Q: What does r²SCAN+D3(BJ) give for P2O3 (space group Fd-3m)?
A: The atomic volume is 16.5 Å3/atom.
Experimentally, P2O3 (P21/m) has a volume of 16.60 Å³/atom (diffraction).

Q: What does DFT (PBE) give for tetragonal PbPdF4 (space group I4/mcm, no. 140)?
A: The atomic volume is 16.3 Å3/atom.